First-principles data

| compound | symmetry | system | functional | remark | result | experiment |
|---|---|---|---|---|---|---|
| orthorhombic ZrTiO4 (zirconium titanate) | Pmma | (100) face, slab thickness = 5.8 Å | HSE06 | - | calculated E_g^dir 4.170 eV | bulk ZrTiO4 (alloy, Pbcn): band gap 3.65 eV (diffuse reflectance at room temperature) |
| hexagonal NbWSe4 | P-6m2 | Cl substitutional on Se (ClSe) (next to 3 Nb), 1 of 16 replaced | GFN1-xTB (tight binding) | - | density of electronic states g(E) within roughly 0.4 eV on either side of the Fermi level 0.438 states/eV per atom | - |
| scheelite-type PbWO4 | I41/a | (001) surface, 6.0 Å film | PBE0@PBE | - | E_vac − E_CBM 2.95 eV | - |
| TiN (titanium(III) nitride) | - | - | PBEsol | - | density of electronic states g(E) within roughly 0.4 eV on either side of the Fermi level 0.414 states/eV per atom | - |
| cubic Hf3TiO8 | P-43m | neutral O monovacancy (VO) (4-fold site), 24-site supercell | HSE06 | - | calculated largest gap near E_F 2.942 eV; calculated E_gap (HOMO-LUMO) 1.937 eV | - |
| GeBiTe2 | R-3m | (11-20) surface, 4.1 Å film | PET-OMAD-S (machine-learned potential) | - | surface energy γ 0.31 J m-2 | - |
| orthorhombic VNbO4 | Pmma | neutral O monovacancy (v_O) (next to 1 Nb and 2 V), relative to the pure elements, supercell of 24 atoms | PBE | - | energy of formation 4.78 eV | - |
| alpha-quartz silicon(IV) oxide | - | - | non-SCC DFTB (tight binding) | - | average volume per atom 12.3 Å^3/atom | volume 12.55 Å³/atom (diffraction) |
| zinc-blende aluminum monophosphide | - | - | PBEsol | - | average volume per atom 20.5 Å^3/atom | - |
| monoclinic LuScSi2O7 | C2 | neutral O self-interstitial (O_i), 33-site supercell | PBE | - | calculated largest gap near E_F 4.426 eV; calculated E_gap (HOMO-LUMO) 4.426 eV | - |
| Pt4Se5S3 | - | two-dimensional structure | PBEsol | - | avg. NN distance r_NN 2.423 angstrom; distance between the outermost atomic planes 2.709 angstrom; cell length a 7.263 angstrom; cell parameter along the b axis 12.58 angstrom; average distance d_avg from S to the 3 nearest atoms 2.384 angstrom; average distance d_avg from Se to the 3 nearest atoms 2.494 angstrom | - |
| romarchite (tin(II) oxide) | - | two-dimensional structure, 3L | PBE+D3(BJ) | - | cleavage energy 0.59 J m-2 | - |
| hexagonal LiPd | P-6m2 | (11-20) face, slab thickness = 9.6 Å | r2SCAN | doubtful | density of electronic states g(E) within roughly 0.2 eV on either side of the Fermi level 0.350 states/eV per atom | - |
| rhombohedral Al2PAs | R3m | Zn substitutional on Al (ZnAl) (next to 1 As and 3 P), biaxial ε_∥ = +4.5% in (0001) ({111} in cubic indices), 1/14 substitution | PBEsol | - | cell length a 4.119 angstrom; length of lattice vector c 18.74 angstrom; average bond length at the dopant site (4 nearest neighbors) 2.468 angstrom; lattice volume change on a per-atom basis -0.724 % | - |
| GeSi3 | R3m | Ga substituting for Ge, 1 in 7 | PBE | - | cell length a 3.903 angstrom; length of lattice vector c 19.26 angstrom; average bond length at the dopant site (4 nearest neighbors) 2.407 angstrom; lattice volume change on a per-atom basis 0.130 % | - |
| rhombohedral ScZnAlO4 | R3m | (11-20) face, slab thickness = 8.0 Å | r2SCAN | - | ionization energy 6.10 eV | - |